DFT results

r²SCAN run on Ta₂Hf₂Y₃LaN₁₀ (space group P1, No. 1) finished: bulk modulus B0 = 183 GPa
BEEF-vdW against the same structure relaxed again run on Pd₃Ti (space group I4/mmm, No. 139), compare: structure finished: energy above the lower-energy structure in the trial report (BEEF-vdW) = 36 meV atom⁻¹
HSE06 run on ScTlS₂ (space group P6₃/mmc, No. 194) finished: theoretical direct band gap = 2.69 eV, theoretical band gap with SOC = 1.27 eV; vs expt.: band gap = 1.51 eV (optical)
r2SCAN+rVV10 run on MoTaSn₄Cd₆Ag₁₂Te₁₂Se₁₂ (space group C2, No. 5) finished: ΔEf = -0.26 eV/atom
r²SCAN run on Y3Ni2Cu9 (space group Immm) finished: volumetric mass density = 7.48 g/cm3, decomposition energy (negative if stable) = 44 meV atom⁻¹, atomisation energy per atom = 4.24 eV/atom, density of states at the Fermi level = 0.46 per eV per atom
r2SCAN+rVV10 run on BiPtLi (space group P6₃/mmc, No. 194), (101̄2) facet finished: workfunction = 4.04 eV
r²SCAN run on Hf₂MgLi₂N₄ (space group Pm, No. 6) finished: magnetic moment = 0.00 μB/atom
r²SCAN run on GaSrNaO₃ (space group Cc, No. 9) finished: bulk modulus B0 = 73 GPa
r2SCAN+rVV10 run on Hf₂B₃Sb (space group P3̄m1, No. 164) finished: volumetric mass density = 10.25 g/cm3, decomposition energy (negative if stable) = 76 meV atom⁻¹, atomisation energy per atom = 6.72 eV/atom, density of states at the Fermi level = 0.21 per eV per atom
r²SCAN run on Hf₅O₉S (space group P1̄, No. 2) finished: shear modulus = 90 GPa, modulus of elasticity in tension = 232 GPa
r²SCAN run on Au₂Li₃Ge₂ (space group R3̄m, No. 166) finished: magnetic moment = 0.00 μB/atom
r²SCAN run on MoThNa₂O₆ (space group Cmc2₁, No. 36) finished: theoretical electronic band gap = 3.25 eV
DD-RSH-CAM run on NdCsS₂ (space group R3̄m, No. 166) (remark: 4f levels left out) finished: theoretical smallest vertical gap relative to the band gap Eg, both from DD-RSH-CAM = 0.43 eV
PBE0 run on Pa₄Tl₁₁LiF₃₂ (space group Pm, No. 6) finished: ΔEf = -3.02 eV/atom
r²SCAN run on SnO2 (space group P321) finished: volumetric mass density = 7.01 g/cm3, decomposition energy (negative if stable) = 55 meV atom⁻¹, atomisation energy per atom = 4.79 eV/atom; vs expt.: SnO2 (P42/mnm): density = 6.99 g/cm³, cohesive energy = 1381.1 kJ/mol, or 4.7714 eV per atom (atomisation enthalpy at 298 K)
r2SCAN+U run on Ti₂Cr₂O₇ (space group P2₁/c, No. 14) finished: volumetric mass density = 4.60 g/cm3, decomposition energy (negative if stable) = 46 meV atom⁻¹
r2SCAN+rVV10 run on Ba2SrBeO4 (space group P21/c) finished: volume = 16.4 A^3/atom
r²SCAN run on triclinic WO3 (space group P-1) finished: volume = 13.4 A^3/atom; vs expt.: volume = 13.19 Å³/atom (diffraction)
the study of a molecule's splitting in DFT (r2SCAN, on a path from the gas that only a learned potential relaxed) run on Mg5IrPt5Zn (space group Imm2), (132) surface (remark: on the second side of (132)) finished: H₂O dissociation barrier starting from the gas-phase molecule at the r2SCAN level = 0.00 eV
HSE06 run on GeSi (space group P3̄m1, No. 164) finished: theoretical direct band gap = 0.76 eV, theoretical band gap with SOC = 0.65 eV; vs expt.: Si0.5Ge0.5 (alloy, amorphous): optical gap = 1.43 eV (film, hydrogenated a-Si,Ge:H, about 50 at.% Ge, magnetron sputtered, Tauc plot)
r2SCAN+rVV10 run on MoTi₄ZrO₁₃ (space group C2/m, No. 12) finished: volume = 12.0 A^3/atom
r2SCANh run on Ca24Sn4O31S (space group P4mm) finished: theoretical electronic band gap = 4.17 eV
r²SCAN run on Hf₂₁TlSb₁₃N₁₅ (space group R3, No. 146) finished: magnetic moment = 0.00 μB/atom
PBEsol run on Al₃₂Co₁₅Zr₁₂ (space group P4/mmm, No. 123) finished: volumetric mass density = 5.50 g/cm3, decomposition energy (negative if stable) = -6 meV atom⁻¹, density of states at the Fermi level = 0.70 per eV per atom